Simulation summary

W$_2$SO$_5$ (No. 99) by PBE0 → computed E$_{gap}$ 2.32 eV
CdSbS2Br (C2/m) by vdW-DF → average volume per atom 27.0 Å^3/atom [expt.: volume 24.56 Å³/atom (293 K, diffraction)]
TaWGeSi3 (P4mm), +0.8% biaxial strain in the (100) plane by HSE06 hybrid DFT → computed E$_{gap}$ 0.00 eV
TiSn$_4$S$_4$Se$_6$ (No. 156), at 1 GPa by r2SCAN+D3(BJ) (remark: without LO-TO splitting) → highest optical phonon frequency at Γ 343 1/cm
ordered Ba$_{0.5}$Sr$_{0.5}$CaSi (No. 31) by SevenNet-l3i5+D3(BJ) (machine-learned potential) → isotropic shear modulus μ (Hill approximation) 17.97 GPa, aggregate Young's modulus Y (VRH) 46.13 GPa, Poisson's ratio ν$_H$ in the Hill approximation 0.283, polycrystalline longitudinal sound velocity 4.258 km/s, polycrystalline transverse sound velocity 2.341 km/s, Debye temperature from elastic wave velocities 248.7 K
ZrCuPdAu (Pmmm) by r2SCAN+SOC → formation energy -0.30 eV atom⁻¹
ZnCuPtSc (No. 119), on the lattice of ScPtPdZn by HSE06 hybrid DFT (remark: without LO-TO splitting) → highest optical phonon frequency at Γ 259 1/cm
ZnAgCd$_2$ (No. 6) by BEEF-vdW (remark: doubtful) → average electron speed at the Fermi level 10.88 10⁵ m/s
ordered Sc$_{0.5}$In$_{0.25}$Al$_{0.25}$N (No. 166), +1% uniaxial strain along [0001] by DFT-LDA → computed direct gap E$_g$,dir 1.963 eV
V2PdCu (P4/mmm) by MACE-MPA-0 (machine-learned potential) → formation energy -0.01 eV atom⁻¹
ordered In$_{0.75}$Ga$_{0.25}$P$_{0.5}$Sb$_{0.5}$ (No. 12) by PET-OMat-S (machine-learned potential) → average volume per atom 23.8 Å^3/atom
ordered ZrS$_2$Br$_{1.5}$Cl$_{0.5}$ (No. 1) by DD-r2SCANH → computed direct gap E$_g$,dir 3.086 eV
CoAl2 (I4/mmm), on the lattice of RuAl2 by r2SCAN meta-GGA → mean nearest-neighbour distance 2.559 Å, mean Co-site bond distance (CN = 14) 2.772 Å
YAlCO (R-3m) by HSE06 hybrid DFT → computed direct gap E$_g$,dir 1.968 eV
TlIrFeHf (No. 216) by r2SCAN meta-GGA → formation energy -0.01 eV atom⁻¹
ordered Hf$_{0.5}$Zr$_{0.5}$N (No. 194) by GGA-PBEsol → lowest zone-centre optic mode frequency (negative when imaginary) 82.83 1/cm, phonon resistivity ρ$_{ph}$ perpendicular to c at T = 300 K 35.72 μΩ cm, phonon resistivity ρ$_{ph}$ parallel to c at T = 300 K 13.71 μΩ cm, electron-phonon coupling constant λ 0.125, electron mean free path at 300 K 22.87 nm
Zr3In (P63/mmc), on the lattice of Ti3In by HSE06 hybrid DFT → density of states within about 0.2 eV of the Fermi energy 0.519 states/eV per atom
SnPdHf (No. 63) by GGA-PBEsol → average volume per atom 18.5 Å^3/atom [expt.: SnPdHf (F-43m): volume 20.83 Å³/atom (diffraction)]
Zn2SSe (P3m1), +1% biaxial strain in the (0001) plane, other dimensions held by PET-OMAD-S (machine-learned potential) → total energy per atom referenced to zero strain 2.103 meV atom⁻¹, average in-plane normal stress (+ tensile, − compressive) 1.576 GPa
Al$_2$Ru$_3$W (No. 123), +1% biaxial strain in the (100) plane by GGA-PBEsol (remark: without LO-TO splitting) → highest optical phonon frequency at Γ 353 1/cm
Ti$_2$C (dititanium carbide) (No. 164) by GGA-PBEsol → average volume per atom 12.9 Å^3/atom
NiFe$_2$Mn$_2$ (No. 107), -0.5% uniaxial strain along [001] by GGA-PBEsol (remark: doubtful) → lowest zone-centre optic mode frequency (negative when imaginary) 122.4 1/cm
ordered Ba$_{0.5}$Sr$_{0.5}$Pb$_2$As$_2$ (No. 10) by r2SCAN+rVV10 (remark: doubtful: the gap is so narrow that the bands may be crossed or inverted) → computed E$_{gap}$ 0.02 eV
HfSiO4 (I41/amd) by RS-DDH+SOC → computed E$_{gap}$ 8.20 eV [expt.: HfSiO4 (amorphous): band gap 6.0 eV]
Rh$_3$W (No. 194) by PET-OMat-S (machine-learned potential) → maximum phonon frequency at Γ (simulation cell) 264.8 1/cm
GaHg$_2$AgS$_4$ (No. 121), -1% biaxial strain in the (001) plane by r2SCAN+SOC → total energy per atom referenced to zero strain 0.750 meV atom⁻¹, average in-plane normal stress (+ tensile, − compressive) -0.512 GPa
Ge4SnTe5 (Immm) by PET-OMAD-S (machine-learned potential) → isotropic shear modulus μ (Hill approximation) 29.03 GPa, aggregate Young's modulus Y (VRH) 72.82 GPa, Poisson's ratio ν$_H$ in the Hill approximation 0.254, polycrystalline longitudinal sound velocity 3.675 km/s, polycrystalline transverse sound velocity 2.109 km/s, Debye temperature from elastic wave velocities 233.5 K
Ag$_2$BeGeTe$_3$Se (No. 1), +3% biaxial strain in the (001) plane by DD-RSH-CAM → computed E$_{gap}$ 1.36 eV
InZn$_2$AgSe$_4$ (No. 121) by r2SCAN meta-GGA → mass per unit volume 5.501 g cm⁻³, mean nearest-neighbour distance 2.508 Å, lattice parameter a 5.864 Å, cell length c 11.75 Å, mean Se-site bond distance (CN = 4) 2.543 Å
B2 MnNi (No. 221) by r2SCAN meta-GGA → density of states within about 0.2 eV of the Fermi energy 0.533 states/eV per atom, average electron speed at the Fermi level 4.160 10⁵ m/s, spin polarization ratio near the Fermi energy -39.79 %, largest on-site spin moment 3.879 Bohr magnetons
Ga$_2$AgTi (No. 123) by MACE-MPA-0 (machine-learned potential) (remark: without LO-TO splitting) → highest optical phonon frequency at Γ 199 1/cm
ordered In$_{0.5}$Ga$_{0.5}$As$_{0.5}$Sb$_{0.5}$ (No. 25), -4.5% uniaxial strain along [100], other dimensions held by r2SCAN meta-GGA → computed E$_{gap}$ 0.00 eV